DFT results

Formula	Symmetry	System	experimental value	Method	Remark	Result
Au4AlGa3O8	P-3m1	-	-	MACE-MPA-0 (machine-learned potential)	-	volume per atom 12 Å3/atom
Li2SrTa2O7	I4/mmm	-	-	PBE	-	reciprocal of the direction-averaged inverse hole effective mass 1.593 mₑ
MoSSe	P-6m2	+2.4% biaxial strain in the (0001) plane	-	PET-OMAD-S+D3(BJ) (machine-learned potential)	-	strain energy per atom 15.71 meV per atom; avg. in-plane stress (+ = tension) 5.804 GPa
gallium mononitride (GaN)	-	isolated sheet	-	SCAN	-	ionization potential 5.6 eV
stannite CuZn₂GaS₄	-	+0.75% uniaxial strain parallel to [001]	-	LDA	-	strain energy per atom 0.219 meV per atom; σ_uniaxial (tensile > 0) 0.514 GPa
ScGaAlN₃ (scandium gallium aluminum nitride)	I4mm	+3% uniaxial strain parallel to [110]	-	MACE-MPA-0 (machine-learned potential)	-	strain energy per atom 5.337 meV per atom; σ_uniaxial (tensile > 0) 5.518 GPa
MoReSe₄ (molybdenum rhenium selenide)	P6̄m2	pressurized to 4.5 GPa	-	rev-vdW-DF2	-	DOS within ~0.2 eV of E_F 0.513 states/eV per atom
Ti₂S₂SeTe	-	isolated sheet	-	PBEsol	doubtful	work function φ 5.0 eV
HgZnSe₂ (mercury zinc selenide)	P3m1	+2.4% uniaxial strain parallel to [11̄00]	-	optB88-vdW	-	volume per atom 27 Å3/atom
HfTa₃Si₄ (hafnium tantalum silicide)	Pmm2	-	-	LAK	-	calculated energy band gap 0.0 eV
quicksilver (Hg)	P6/mmm	-	-	r²SCAN	-	DOS within ~0.2 eV of E_F 0.161 states/eV per atom; average Fermi velocity 11.57 10⁵ m/s
Al₄AsN₃	P4̄3m	-	-	PBE	-	density 3.505 g/cc; average nearest-neighbor distance 2.026 Å; lattice constant a 4.740 Å; N-site bond length averaged over the 4 nearest neighbours 1.992 Å
4H-SiC	P63mc	-1.5% biaxial strain in the (0001) plane	unstrained SiC (R3m): volume = 10.36 Å³/atom (diffraction)	GFN1-xTB (tight binding)	-	volume per atom 11 Å3/atom
Zr-Co-Ga compound Zr₂CoGa₈	P4/mmm	-	-	PBE	-	magnetic moment 0.0 Bohr magnetons per atom
PbPt₂S₂Te	P4̄m2	under biaxial strain of +0.8% in the (100) plane	-	PBE	-	strain energy per atom 1.036 meV per atom; avg. in-plane stress (+ = tension) 0.866 GPa
Ti₃HfCAs₃	R3m	-	-	PBE	-	volume per atom 16 Å3/atom